We ran DFT (PBE) on bcc Ni and found that its density of states at the Fermi level is 1.479 states/eV per atom, its mean Fermi velocity is 3.045 10⁵ m/s, its spin polarisation near the Fermi level is -57.03 % and its largest spin moment on one atom is 0.545 μB. As measured, Ni (Fm-3m) has an ordered moment of 0.6 μB (for Ni, reduced to saturation at 0 K).
When HfNbO6Pb2 [P4/mmm] (9 GPa) is calculated with DFT (PBE), the density of states at the Fermi level is 0.401 states/eV per atom.
When As2Co2La [I4/mmm] is calculated with DFT-LDA, the density of states at the Fermi level is 0.593 states/eV per atom, the spin polarisation near the Fermi level is -4.15 % and the largest spin moment on one atom is 0.723 μB.
We ran DFT (PBEsol) on KLaO4Ru [I4mm] (biaxial ε∥ = +3%, (001) plane) and found that its density of states at the Fermi level is 0.713 states/eV per atom, its energy relative to the unstrained cell is 21.55 meV/atom and its mean in-plane stress, positive in tension is 8.147 GPa.
When C4NbTaVZr [R3m] (biaxial ε∥ = +1%, (0001) plane) is calculated with DFT (PBEsol), the density of states at the Fermi level is 0.447 states/eV per atom, the energy relative to the unstrained cell is 3.973 meV/atom and the mean in-plane stress, positive in tension is 5.658 GPa.
When Ag2Cu3Pt [P4mm] is calculated with DFT-LDA, the density of states at the Fermi level is 0.300 states/eV per atom.
When ISbZn2 [P-6m2] is calculated with DFT (PBE), the density of states at the Fermi level is 0.308 states/eV per atom and the mean Fermi velocity is 6.868 10⁵ m/s.
We ran DFT (PBEsol) on C15 HfZn2 [Fd-3m] and found that its density of states at the Fermi level is 1.424 states/eV per atom, its shear modulus (Hill average) is 72.27 GPa, its Young's modulus (Hill average) is 183.0 GPa, its elastic constant C11 is 223.2 GPa, its elastic constant C12 is 83.76 GPa and its elastic constant C44 is 74.00 GPa.
When Au2BrI [Amm2] (biaxial ε∥ = +1%, (010) plane) is calculated with PBE+D3, the density of states at the Fermi level is 0.088 states/eV per atom.
We ran WC on Sr2ZrVO6 [P4/mmm] (+4.5% biaxial strain in the (001) plane, other dimensions held) and found that its density of states at the Fermi level is 0.288 states/eV per atom, its spin polarisation near the Fermi level is 100 % and its largest spin moment on one atom is 0.995 μB.
We ran r2SCAN meta-GGA on B6Y [Pm-3m] and found that its density of states at the Fermi level is 0.115 states/eV per atom, its shear modulus (Hill average) is 88.54 GPa, its Young's modulus (Hill average) is 228.1 GPa, its elastic constant C11 is 480.7 GPa, its elastic constant C12 is 28.68 GPa and its elastic constant C44 is 41.58 GPa. Experimentally, it has a Young's modulus of 383 GPa.
We ran RPBE on CdIn [R-3m] and found that its density of states at the Fermi level is 0.425 states/eV per atom and its mean Fermi velocity is 15.56 10⁵ m/s.
We ran r2SCAN meta-GGA on Au5CoSn2 [Pmm2] (at 2.5 GPa) and found that its density of states at the Fermi level is 0.304 states/eV per atom, its spin polarisation near the Fermi level is -4.89 % and its largest spin moment on one atom is 1.905 μB.
When SnSiGe2 [P3m1] is calculated with DFT (PBE), the density of states at the Fermi level is 0.070 states/eV per atom.
We ran PBEsol+U on Gd2Au2GaBi [P-6m2] and found that its density of states at the Fermi level is 0.561 states/eV per atom, its spin polarisation near the Fermi level is 5.53 % and its largest spin moment on one atom is 7.006 μB.
We ran DFT (PBE) on Ta2GeC [P3m1] and found that its density of states at the Fermi level is 0.576 states/eV per atom and its mean Fermi velocity is 3.478 10⁵ m/s.
We ran DFT-LDA on CuInSb2Zn [Pmmm] (remark: doubtful) and found that its density of states at the Fermi level is 0.465 states/eV per atom.
We ran DFT (PBEsol) on MnTe [Fm-3m] ((111)-plane biaxial strain: +1.5%, cell clamped out of plane) (remark: not the ground state) and found that its density of states at the Fermi level is 0.719 states/eV per atom, its mean Fermi velocity is 5.218 10⁵ m/s, its spin polarisation near the Fermi level is -32.07 %, its largest spin moment on one atom is 3.958 μB, its energy relative to the unstrained cell is 3.677 meV/atom and its mean in-plane stress, positive in tension is 1.672 GPa. Measurements on unstrained MnTe (NiAs type, P63/mmc) find an ordered moment of 5 μB (for Mn).
We ran DFT (PBE) on T′-Nd2CuO4 [I4/mmm] and found that its density of states at the Fermi level is 1.624 states/eV per atom, its spin polarisation near the Fermi level is 94.98 % and its largest spin moment on one atom is 2.783 μB. As measured, Nd2CuO4 (I4/mmm) has an ordered moment of 1.3 μB (for Nd, 0.4 K, neutron diffraction).
We ran PBE+D3(BJ) on NbSSe [P6_3mc] and found that its density of states at the Fermi level is 0.992 states/eV per atom.
When Al3Cu [I4/mmm] is calculated with PBE+D3(BJ), the density of states at the Fermi level is 0.334 states/eV per atom and the mean Fermi velocity is 12.83 10⁵ m/s.
When Al2HgSn [Cm] is calculated with DFT (PBE), the density of states at the Fermi level is 0.435 states/eV per atom.
We ran r2SCAN meta-GGA on H6Sn2Zn [I4/mmm] and found that its density of states at the Fermi level is 0.110 states/eV per atom.
We ran rVV10 on BrMn2Sb [P3m1] and found that its density of states at the Fermi level is 0.577 states/eV per atom and its mean Fermi velocity is 1.390 10⁵ m/s.
When SiTi [Fm-3m] ((001)-plane biaxial strain: -1.5%, cell clamped out of plane) is calculated with DFT (PBE), the density of states at the Fermi level is 0.273 states/eV per atom, the mean Fermi velocity is 3.182 10⁵ m/s and the mean in-plane stress, positive in tension is -4.967 GPa.
We ran r2SCAN meta-GGA on S4Se2V3 [P-3m1] (in the unit cell of Sn3S4Se2) and found that its density of states at the Fermi level is 0.856 states/eV per atom, its spin polarisation near the Fermi level is 88.90 % and its largest spin moment on one atom is 1.542 μB.
We ran revPBE on SrZrFe4 [F-43m] and found that its density of states at the Fermi level is 1.445 states/eV per atom, its spin polarisation near the Fermi level is -46.45 % and its largest spin moment on one atom is 2.174 μB.
When MoP [P63/mmc] (-3% uniaxial strain along [1-100]) is calculated with r2SCAN meta-GGA (remark: doubtful), the density of states at the Fermi level is 0.406 states/eV per atom.
When C2MoTa [R-3m] (biaxial ε∥ = +2.4%, (10-10) plane) is calculated with r2SCAN meta-GGA, the density of states at the Fermi level is 0.431 states/eV per atom and the mean Fermi velocity is 6.274 10⁵ m/s.
When CGeSn2 [R3m] is calculated with DFT (PBE), the density of states at the Fermi level is 0.172 states/eV per atom and the mean Fermi velocity is 6.520 10⁵ m/s.
When CoRuSi6Ti [I4mm] is calculated with DFT (PBEsol), the density of states at the Fermi level is 0.439 states/eV per atom.
When S3SeTa2 [P3m1] is calculated with PBE+D3(BJ), the density of states at the Fermi level is 0.796 states/eV per atom.